Calculated properties

When monoclinic NaNiO2 is calculated with DFT-r2SCAN, the atomic volume is 9.8 Å^3/atom. Experiment gives it a volume of 9.98 Å³/atom (diffraction).
When tetragonal YB2C2 (P4/mbm) is calculated with DFT-r2SCAN, the atomic volume is 10.2 Å^3/atom.
We ran r²SCAN+rVV10 on monoclinic Ag2HgSnTe2S2 (C2) and found that its atomic volume is 28.2 Å^3/atom.
We ran DFT-r2SCAN on Fe6Ga2B (Fm-3m) and found that its atomic volume is 11.8 Å^3/atom.